First-principles data

GGA-PBEsol gives triclinic CsYIn2I4Br2 (space group P1) a formation energy per atom of -1.30 eV per atom.
GGA-PBEsol gives cubic Li9NTe3 (space group Pm-3m) a conduction-band effective mass of 0.31 m_0.
Tersoff (force field) predicts that tetragonal Si3C (space group P-4m2) (+1.6% biaxial strain in the (001) plane) (remark: doubtful: it relaxed to a cell whose proportions differ from the given one's by over 8%) has an E_strained − E_unstrained of 3.687 meV atom⁻¹ and a mean in-plane normal stress in the tension-positive convention of 2.565 GPa.
r2SCAN meta-GGA gives γ-TiCu (space group P4/nmm) (+3% shear strain between [100] and [001]) a minimum optical phonon frequency ω_min at the Γ point (imaginary modes negative) of 174.1 cm^-1.
In experiments on unstrained AgTaO3 (R3c), the volume is 12.10 Å³/atom (diffraction). GGA-PBEsol gives monoclinic AgTaO3 (space group C2/m) (-0.8% biaxial strain in the (010) plane) a cell volume per atom of 14.3 A^3/atom.
r2SCAN meta-GGA predicts that orthorhombic SrLuAgS3 (space group Cmcm) has a directionally averaged hole effective mass (harmonic mean) of 0.616 m_0 and a highest phonon frequency at q = 0 for the cell used in the calculation of 304.9 cm^-1.
rVV10 gives monoclinic C6N4 (space group P2_1/c) (at 2 GPa) (remark: without LO-TO splitting) a top zone-centre optical mode of 2264 cm^-1.
WC predicts that tetragonal Be2CdPbSe4 (space group I-4) has a calculated smallest direct gap of 1.662 eV.
AM05+U gives Ti4S3O3 (space group C2) (remark: doubtful: the cells may be in different spin or electronic states, so their differences needn't come from the stated change) a DOS near EF (about ±0.4 eV) of 0.295 states/eV per atom.
r2SCAN meta-GGA gives VSnO2 (space group R-3m) a minimum optical phonon frequency ω_min at the Γ point (imaginary modes negative) of 61.91 cm^-1.
r2SCAN meta-GGA gives rhombohedral In5N4Sb (space group R3m) a density of 6.671 g/cm^3, a mean nearest-neighbor separation of 2.231 Å, a cell length a of 3.492 Å, a cell length c of 53.17 Å and a ⟨dNN⟩ (N site, 4-fold coordination) of 2.157 Å.
PET-MAD-S 1.6 (machine-learned potential) gives Na2AuBr (space group Fm-3m) a formation energy per atom of -0.90 eV per atom.
HSE06 hybrid DFT gives ScIn (space group P4/mmm) a cell volume per atom of 22.3 A^3/atom.
revTPSS gives monoclinic ordered AuBS0.5TeSe0.5 (space group C2) (remark: doubtful) a directionally averaged hole effective mass (harmonic mean) of 0.450 m_0.
HSE06 hybrid DFT predicts that rhombohedral Ni3B (space group R-3c) (on the lattice of Ni3C) has a minimum optical phonon frequency ω_min at the Γ point (imaginary modes negative) of 68.35 cm^-1.
AM05 gives tetragonal NbPdGa (space group I4mm) a cell volume per atom of 15.2 A^3/atom.